Compound & Space group & System & Method & Remark & Calculated VBM–CBM gap [eV] & experimental value \\
\hline
K2PdF3Br & Amm2 & (010) surface, 9.9 Å film & HSE06 & - & 2.86 & - \\
Cd8Hg2Te3SSe6 & Pm & - & HSE06 & - & 0.55 & - \\
tetragonal Hf5 Mo1 Ru4 & P4/mmm & - & r²SCAN & - & 0.00 & - \\
tetragonal Ba1 O1 Sb2 Sr3 (100) surface & I4mm & 9.9 Å film & HSE06 & - & 0.73 & - \\
Bi3SbS2Se4 & Pm & - & HSE06+D3(BJ) & - & 1.02 & - \\
Hf2Pt3S7Se3 & Cm & sheet, 2 layers & HSEsol+SOC & - & 1.33 & - \\
trigonal Be1 Mg1 Te4 Zn2 (11$\bar{2}$0) surface & P3m1 & 6.4 Å film & HISS & - & 3.08 & - \\
rhombohedral C1 Hf1 S1 Zr1 (11$\bar{2}$0) surface & R3m & 6.7 Å film & HSE06 & - & 0.00 & - \\
HT-TiPtGe (010) surface & Pnma & 3.9 Å film & HSE06 & - & 0.00 & - \\
tetragonal F4 La2 S2 Sr1 & I4/mmm & - & HISS & - & 3.13 & - \\
cubic Al3 Ga1 Sb4 & P$\bar{4}$3m & - & PBE0 & - & 1.75 & - \\
hexagonal In3 Sc1 Ti3 & P6$_3$/m & - & r²SCAN & - & 0.00 & - \\
tetragonal Mo1 Nb1 O5 & P4/nmm & - & LDA & - & 0.00 & - \\
tetragonal Ge2 Ti3 Zr1 (100) surface & I4mm & 7.4 Å film & HSEsol & - & 0.00 & - \\
tetragonal Cu2 Si2 Zr1 (100) surface & I4/mmm & 11.2 Å film & MVS & - & 0.00 & - \\
monoclinic N2 S2 Sr5 (110) surface & C2/m & 13.4 Å film & HISS & - & 1.83 & - \\
monoclinic Ag1 La2 O1 P2 (110) surface & C2/m & 8.0 Å film & PBEsol & - & 0.69 & - \\
orthorhombic Ca2 Mg1 Pd2 (100) surface & Immm & 8.6 Å film & HSE06 & - & 0.00 & - \\
monoclinic Co3 Ge4 Nb1 Ni1 W3 & Pm & - & HSE06 & - & 0.00 & - \\
rhombohedral calcium hexafluorotitanate & R$\bar{3}$m & - & r²SCAN & - & 4.76 & - \\
monoclinic Al1 As1 Ga1 P1 & Cm & - & GW (G₀W₀@r²SCAN) & - & 2.13 & - \\
monoclinic Au4 Co4 Hf7 Ti1 & Cm & - & BEEF-vdW & - & 0.00 & - \\
Co3Ni & Pm-3m & (111) surface, 6.0 Å film & PBEsol & - & 0.00 & - \\
orthorhombic Pt1 Y6 Zn5 & Cmmm & - & HSE06 & - & 0.00 & - \\
hexagonal La3 Mg3 Pd1 Pt2 (10$\bar{1}$0) surface & P$\bar{6}$2m & 19.8 Å film & HSEsol & - & 0.00 & - \\
triclinic copper metavanadate & P$\bar{1}$ & - & r²SCAN & - & 1.36 & - \\
tetragonal Hf1 N2 O1 Zr1 (100) surface & I4mm & 8.0 Å film & TM & - & 2.49 & - \\
tetragonal Al4 In1 N5 (100) surface & I$\bar{4}$ & 14.2 Å film & HISS & - & 2.69 & Al0.8In0.2N (alloy, P63mc): band gap = 4.44 eV (film, in the basal plane, 300 K, spectroscopic ellipsometry) \\
tetragonal In1 Ni2 Np2 (100) surface & P4/mbm & 7.0 Å film & PBEsol & not the ground state & 0.00 & - \\
orthorhombic Ir6 Ti5 V1 & Immm & - & PBEsol & - & 0.00 & - \\
monoclinic Os1 P4 Ru1 (110) surface & P2/m & 7.5 Å film & HSEsol+SOC & - & 0.00 & - \\
tetragonal Al1 Co1 Ir1 Ti1 (110) surface & P4mm & 8.5 Å film & HSE03 & - & 0.00 & - \\